Sr2MnO3 [Immm], under uniaxial strain of -0.5% in the [010] direction | rigid-ion Morse (force field) (remark: doubtful: it relaxed to a cell whose proportions differ from the given one's by over 8%) | ΔE vs. the undeformed cell: 0.179 meV/atom | uniaxial stress σ (positive in tension): -0.751 GPa
Mg6Ga2N [Fm-3m] | HSEsol+SOC | density of states within about 0.2 eV of the Fermi energy: 0.379 states/eV per atom
Fe3GaAl2 [P4/mmm] | DFT-PBEsol | average volume per atom: 11.5 Å3/atom
Ni5Al [Cmmm], -4.5% strain along [001], no Poisson relaxation | MS-B86bl | density of states within about 0.2 eV of the Fermi energy: 0.709 states/eV per atom | electron spin polarization in an energy window around EF: -43.47 % | largest atomic spin magnetic moment: 0.440 μ_B
TiRe3S6Te2 [P3m1] | rVV10 | formation energy: -0.43 eV per atom
Li2PbGeS4 [I-42m] | DFT-HSE06 | calculated smallest valence-to-conduction band gap at the same k-point: 3.094 eV
InGaSSe [Pm] | r²SCAN+rVV10 (remark: doubtful: it includes the strain energy of another functional's geometry) | formation energy: -0.69 eV per atom
LiBa2AgSb2 [P-6m2] | PET-MAD-S 1.6 (machine-learned potential) | formation energy: -1.05 eV per atom
indium gallium zinc oxide [R3m], (0001)-plane biaxial strain: +2% | r²SCAN+D4 | average volume per atom: 11.9 Å3/atom
CdI2-type silicon(IV) sulfide, at 4.5 GPa | r²SCAN+D3(BJ) | frequency of the lowest Γ-point optical mode (negative values denote imaginary frequencies): 258.9 1/cm | average κL at room temperature: 34.70 W/mK | basal-plane (⊥ c) lattice thermal conductivity at room temperature: 46.98 W/mK | c-axis lattice thermal conductivity at room temperature: 10.14 W/mK | isotopically pure lattice thermal conductivity κ_pure at room temperature, averaged over x, y and z: 35.48 W/mK
Ac2SeSBr2 [P-4m2], (001)-plane biaxial strain: +1.5% | DFT-PBEsol | average volume per atom: 32.5 Å3/atom
B8 barium monoxide, (10-10)-plane biaxial strain: +2% | vdW-DF2 | ΔE vs. the undeformed cell: 6.337 meV/atom | mean in-plane stress σ∥ (positive = tensile): 2.354 GPa
Hf2RhCu [P4/mmm] | PET-OMAD-S (machine-learned potential) (remark: without LO-TO splitting) | ω_max(Γ): 152 1/cm
Ir3Rh [Pm-3m] | N12 | calculated band gap: 0.00 eV
Ca2Rh6GaSnGe2 [P-6m2] | SevenNet-0 (machine-learned potential) | C44: 48.03 GPa | maximum zone-centre vibrational frequency of the computational cell: 307.4 1/cm | Poisson's ratio (Voigt–Reuss–Hill average): 0.363 | longitudinal acoustic velocity (polycrystalline average): 4.925 km/s | transverse sound velocity vt of the polycrystalline aggregate: 2.282 km/s | Debye temperature derived from elastic moduli: 290.3 K
dicobalt boride [I4/mcm], (001)-plane biaxial strain: +1.6%, cell clamped out of plane | DFT-r2SCAN | average nearest-neighbor distance ⟨dNN⟩: 2.138 angstrom | shortest Co–X distance (X in the first shell): 2.142 angstrom | d_max from Co to its first coordination shell: 2.716 angstrom
GaAl2P2Sb [Imm2], cell parameters taken from GaAl2P2As | DFT-HSE06 | calculated band gap: 1.42 eV
B1 indium(III) nitride, under uniaxial strain of -3% in the [110] direction | SevenNet-l3i5 (machine-learned potential) | average volume per atom: 12.9 Å3/atom [experiment: unstrained InN (P63mc): volume = 15.39 Å³/atom (diffraction)]
Ag5Sn2 [P4/mmm] | DFT-r2SCAN | average volume per atom: 20.4 Å3/atom
scheelite-type ScVO4 [I41/a] | PBEsol+U | calculated smallest valence-to-conduction band gap at the same k-point: 2.637 eV [experiment: ScVO4 (I41/amd): optical gap = 3.49 eV (77 K, lowest band of the luminescence excitation spectrum)]
discandium carbide [P-3m1], (0001)-plane biaxial strain: -1% | DFT-PBEsol | average volume per atom: 17.2 Å3/atom
GeSi3 [P3m1] | DFT-r2SCAN (remark: without LO-TO splitting) | ω_max(Γ): 500 1/cm [experiment: Si0.75Ge0.25 (diamond-type random alloy, Fd-3m): highest zone-centre phonon = 502 cm⁻¹ (film, 300 K, Raman scattering)]
NiO2F2 [P-1], under uniaxial strain of -2.4% in the [010] direction | r²SCAN+rVV10 | ΔE vs. the undeformed cell: 1.689 meV/atom | uniaxial stress σ (positive in tension): -2.087 GPa
In3GaSe2S2 [R3m], (0001)-plane biaxial strain: +2%, cell clamped out of plane | r²SCAN+D3(BJ) | average nearest-neighbor distance ⟨dNN⟩: 2.559 angstrom | shortest S–X distance (X in the first shell): 2.543 angstrom | d_max from S to its first coordination shell: 2.546 angstrom
RhAg5 [P4/mmm] | AM05 | density of states within about 0.2 eV of the Fermi energy: 0.712 states/eV per atom | electron spin polarization in an energy window around EF: -25.93 % | largest atomic spin magnetic moment: 0.490 μ_B
Zr6Ga2Al [P-62m] | r²SCAN-L | average volume per atom: 20.9 Å3/atom
tungsten(IV) selenide [R-3m] | optB88-vdW | maximum zone-centre vibrational frequency of the computational cell: 259.2 1/cm
Bi2Sb2S3Te3 [R-3m] | DFT (LDA) | average volume per atom: 27.6 Å3/atom
HfAuAgZn [F-43m], on the lattice of HfAuCuZn | DFT-r2SCAN | frequency of the lowest Γ-point optical mode (negative values denote imaginary frequencies): 121.5 1/cm
VMo2NbC4 [Cmmm] | optPBE-vdW | density of states within about 0.2 eV of the Fermi energy: 0.534 states/eV per atom
GeZr2S3Se3 [P3m1], (10-10)-plane biaxial strain: -0.75% | HISS | calculated band gap: 0.81 eV
MgCdZn3S5 [R3m], (0001)-plane biaxial strain: +1% | DFT-PBEsol | static dielectric constant ε0: 8.9